Simulation summary

NpH3CPO5 (space group P-1) by r²SCAN+rVV10 => energy of formation -1.82 eV per atom
SrTiN2 (space group P4/nmm) by r²SCANh => calculated least direct gap 1.86 eV, calculated band gap with spin-orbit coupling 1.84 eV, density 4.71 g/cm³, energy above competing phases -149 meV/atom [experiment: band gap = 1.63 eV (polycrystal, optical absorption edge)]